Computed values

formula	symmetry	system	theory	remark	result	measured
KCu4P3	R-3m, #166	-	optB86b-vdW	-	enthalpy of formation -0.12 eV/atom	-
CaNi4O8	R-3m, #166	-	optB86b-vdW+U	-	total magnetic moment per atom 0.15 μB/atom	-
HfHgS2	R-3m, #166	-	DFT-PBEsol	without LO-TO splitting	highest phonon wavenumber at q = 0 (without LO–TO splitting) 329 1/cm	-
ScAgAl	P-6m2, #187	-	MACE-MPA-0 (machine-learned potential)	-	enthalpy of formation -0.38 eV/atom	-
ScBiO3	Cc, #9	(100) plane strained biaxially by +1.5%	hybrid DFT (HSE06)	-	calculated lowest direct band-gap energy E_dir 4.019 eV	-
TiNi4Ga	Cmmm, #65	-	hybrid DFT (HSE06)	-	DOS near E_F (about ±0.2 eV) 0.556 states/eV per atom	-
RbMg4Sb3	R-3m, #166	-	DD-RSH-CAM	-	calculated lowest direct band-gap energy E_dir 1.380 eV	-
Na2ZnGeSe4	Pc, #7	-	DFT-PBEsol	doubtful	directional harmonic mean hole mass ⟨1/m_h*⟩⁻¹ 0.601 m₀	-
ZnP2	I4122, #98	-	PET-OMAD-S (machine-learned potential)	-	V/N 18.0 Å3/atom	ZnP2 (P43212): volume 19.82 Å³/atom (diffraction)
Hg2Be4S3Se3	P3m1	-	SevenNet-0 (machine-learned potential)	-	enthalpy of formation -0.54 eV/atom	-
Zn2Sn	Fm-3m	-	DFT (LDA)	without LO-TO splitting	highest phonon wavenumber at q = 0 (without LO–TO splitting) 152 1/cm	-
Pt4AlGa3Ge4	P-43m, #215	+2% [001] uniaxial strain	DFT (r2SCAN)	-	DOS near E_F (about ±0.4 eV) 0.289 states/eV per atom; energy difference ΔE with respect to the unstrained lattice 1.020 meV atom⁻¹; uniaxial stress (+ tensile, − compressive) 0.968 GPa	-